Calculated properties

When tin(IV) selenide in #166 is calculated with HSE06+D3 (remark: doubtful: two programs disagree under rev-vdW-DF2), the computed E_g^dir is 1.481 eV. As measured, SnSe2 (phase not stated) has a smallest direct gap of 1.97 eV (single crystal, 77 K, allowed direct transitions, n-type, optical absorption).
When K3TaSeTe3 in R3m (+1% uniaxial strain along [0001]) is calculated with revM11, the computed E_g^dir is 6.270 eV.
When Al2Ti2O7 in #15 (at a pressure of 12 GPa) is calculated with DFT-r2SCAN, the computed E_g^dir is 3.623 eV.
When Pb2BiNbO6 in #12 is calculated with DFT-HSE06, the computed E_g^dir is 2.864 eV and the 50th-percentile optical transition energy is 6.824 eV.
When ordered Zn2S0.5Se0.5Po in #121 is calculated with DFT-r2SCAN, the computed E_g^dir is 0.559 eV.
When Ga3Se2S in #156 ((0001) plane strained biaxially by +1.5%) is calculated with rev-vdW-DF2, the computed E_g^dir is 0.421 eV.
When Na2TlInI4 in #74 is calculated with DFT-r2SCAN, the computed E_g^dir is 3.019 eV.
When Sc5AgS8 in F-43m (+0.5% biaxial strain in the (111) plane) is calculated with SCAN+rVV10, the computed E_g^dir is 1.721 eV.
When W3SSe5 in #8 is calculated with HSE06+D3(BJ), the computed E_g^dir is 2.074 eV.
We ran DFT-HSE06 on Mg3Pb3Se2Te4 in #156 (at the lattice parameters of Mg3Cd3Se2Te4) and found that its computed E_g^dir is 1.340 eV.
When ordered Hf0.8Ti0.2S0.2Se1.8 in #156 is calculated with DFT-HSE06, the computed E_g^dir is 0.813 eV.
When Sr2CdSb2 in #36 is calculated with DFT-HSE06, the computed E_g^dir is 1.260 eV.
When ordered In0.625Ga0.25Al0.125N in #156 is calculated with DFT (LDA), the computed E_g^dir is 0.308 eV.
When ordered Ga0.4Sc0.6N in #12 ((010) plane strained biaxially by +1%) is calculated with DFT-r2SCAN, the computed E_g^dir is 1.983 eV.
We ran DFT-HSE06 on silicon dioxide in #182 (uniaxial [0001] strain of -2.4%) and found that its computed E_g^dir is 7.302 eV, its strain energy per atom is 6.923 meV atom⁻¹ and its stress along the uniaxial loading direction (positive for tension) is -5.508 GPa. As measured, unstrained SiO2 (P42/mnm) has an optical gap of 8.75 eV (single crystal, 290 K, optical absorption threshold).
When C22H12S2 in #4 is calculated with GW (G0W0@PBEsol), the computed E_g^dir is 2.986 eV.
When SrZrWO6 in #149 is calculated with DFT-PBEsol, the computed E_g^dir is 3.596 eV.
We ran HSE06+D3 on CHN5O3 in Cc (-2.4% uniaxial strain along [001], other dimensions held) and found that its computed E_g^dir is 4.846 eV.
We ran HSE06+D3 on xenon in #194 and found that its computed E_g^dir is 7.382 eV and its energy relative to the face-centred cubic (fcc) structure is 0.03 meV atom⁻¹. As measured, Xe (Fm-3m) has a band gap of 9.3 eV (exciton series limit in absorption and reflection).
We ran DFT-HSE06 on BeSe2 in #205 (at a pressure of 2 GPa) and found that its computed E_g^dir is 1.566 eV and its enthalpy relative to the Pnnm phase is -30.41 meV atom⁻¹.
We ran CAM-B3LYP on Te2O2SeS in #6 ((001) plane strained biaxially by +1%) and found that its computed E_g^dir is 4.898 eV and its 50th-percentile optical transition energy is 7.636 eV.
We ran evGW0@r²SCAN on cassiterite (stannic oxide) and found that its computed E_g^dir is 3.273 eV. When it is measured, the band gap is 3.54 eV (rutile, 298 K, direct).
When ordered Cs0.5Rb0.5VN2 in #216 ((001) plane strained biaxially by -1.2%) is calculated with DFT-HSE06, the computed E_g^dir is 1.278 eV, the strain energy per atom is 2.297 meV atom⁻¹ and the half-trace of the in-plane stress tensor (compression negative) is -1.697 GPa.
When SrZnOTe in P63mc is calculated with evGW0@PBEsol, the computed E_g^dir is 3.241 eV.
We ran r²SCAN+D4 on GaSCl in #38 (+1.5% equibiaxial strain in (001), other strain components zero) and found that its computed E_g^dir is 3.293 eV.
When ordered Sc0.4In0.2Ga0.4N in #160 (at a pressure of 1.5 GPa) is calculated with LAK, the computed E_g^dir is 1.992 eV.
When selenium disulfide in #166 is calculated with HSE06+D3(BJ), the computed E_g^dir is 1.504 eV.
When GaAlS3 in #36 ((010) plane strained biaxially by -1.5%) is calculated with PBE0, the computed E_g^dir is 4.569 eV.
When CaPb2Zr3O9 in #65 (at a pressure of 4.5 GPa) is calculated with DFT-r2SCAN, the computed E_g^dir is 3.569 eV.
When KScO2 in #194 (at a pressure of 10 GPa) is calculated with DSH, the computed E_g^dir is 7.741 eV.
When rhombohedral BiAlO3 in R3c is calculated with DSH, the computed E_g^dir is 4.983 eV.
We ran DD-RSH-CAM on InB3N4 in Amm2 and found that its computed E_g^dir is 2.094 eV.